Within r2SCAN+rVV10, InSbSiSe5 (space group P21/c) is found to have a ΔEf of -0.48 eV/atom.
Within r2SCAN, RhAuS2 (space group R-3m) is found to have a shear modulus of elasticity of 36 GPa and an elastic modulus of 99 GPa.
NaBiO2 (space group Cc) was studied in r2SCAN+rVV10, where its atomic volume equals 15.2 Å^3/atom. When NaBiO2 (C2/c) is measured, the volume is 15.60 Å³/atom (diffraction).
Mn2GeTaSe6 (space group P21/m) was studied in r2SCAN+rVV10, where its ρ_calc equals 6.38 g/cm^3, its energy above the convex hull of competing phases equals 55 meV atom⁻¹, its cohesive energy equals 4.24 eV/atom and its total DOS at the Fermi energy equals 0.30 per eV per atom.
zinc orthosilicate (space group I-42d) was studied in PBEsol, where its bulk modulus B0 equals 143 GPa.
Y3B (space group I4/mmm) was studied in r2SCAN (remark: the magnetic order is undecided), where its largest atom-resolved magnetic moment equals 0.11 μ_B, its volume magnetization μ0M equals 0.04 T and its spin polarization ratio at the Fermi energy (absolute value) equals 31 %.
Within r2SCAN+rVV10, Cd33Br64 (space group R-3) is found to have a ρ_calc of 5.61 g/cm^3, an energy above the convex hull of competing phases of 99 meV atom⁻¹ and a cohesive energy of 2.37 eV/atom.
Within PBEsol, MnCaN2 (space group P21/c) (remark: the magnetic order is undecided) is found to have a largest atom-resolved magnetic moment of 0.35 μ_B, a volume magnetization μ0M of 0.00 T, a spin polarization ratio at the Fermi energy (absolute value) of 0.00 % and a ferromagnetic stabilization energy relative to the lowest competing magnetic order of 0.0 meV per magnetic atom.
Within r2SCAN, In2SrGeO6 (space group Cmmm) is found to have a ΔEf of -1.94 eV/atom.
BeSr2Ba2O5 (space group Pmc21) was studied in r2SCAN+rVV10, where its ΔEf equals -2.95 eV/atom.
NiHf4B (space group C2/m) was studied in r2SCAN, where its net magnetization equals 0.00 Bohr magnetons per atom.
Within r2SCAN, Al2Ba2Te5 (space group R-3m) is found to have a net magnetization of 0.00 Bohr magnetons per atom.
NiMo2O4 (space group Cc) was studied in r2SCAN+U, where its ΔEf equals -1.66 eV/atom.
CoMn3ZrSc (space group Cm) was studied in r2SCAN, where its atomic volume equals 15.4 Å^3/atom.
Within r2SCANh, RuCa2H6 (space group Fm-3m) is found to have a computed lowest direct bandgap of 3.67 eV, a ρ_calc of 3.36 g/cm^3 and an energy above the convex hull of competing phases of -285 meV atom⁻¹. Experimentally, it has a density of 3.32 g/cm³ (fluorite-type metal lattice).
Within r2SCAN, TbInSiO5 (space group C2/c) is found to have an atomic volume of 12.9 Å^3/atom.
Within r2SCAN+rVV10, RhAs4 (space group P21/m) is found to have an atomic volume of 19.4 Å^3/atom.
La2Yb2Te5 (space group Pnma) was studied in r2SCAN+rVV10, where its ΔEf equals -1.79 eV/atom.
Within r2SCAN, IrKO4 (space group I41/amd) is found to have an atomic volume of 18.2 Å^3/atom.
Within r2SCAN+U, V2MnK2O7 (space group P-421m) is found to have a net magnetization of 0.00 Bohr magnetons per atom.
Bi2CoSnO6 (space group P21) was studied in r2SCAN+U+rVV10, where its net magnetization equals 0.00 Bohr magnetons per atom.
OsScO4 (space group I41md) was studied in r2SCAN, where its ΔEf equals -2.25 eV/atom.
Within r2SCAN, Cr2CdSeS3 (space group Imm2) is found to have a largest atom-resolved magnetic moment of 2.83 μ_B, a volume magnetization μ0M of 0.50 T and a ferromagnetic stabilization energy relative to the lowest competing magnetic order of 8 meV per magnetic atom.
RuNF2 (space group P-1) was studied in r2SCAN+rVV10, where its ρ_calc equals 5.39 g/cm^3, its energy above the convex hull of competing phases equals -42 meV atom⁻¹ and its cohesive energy equals 4.62 eV/atom.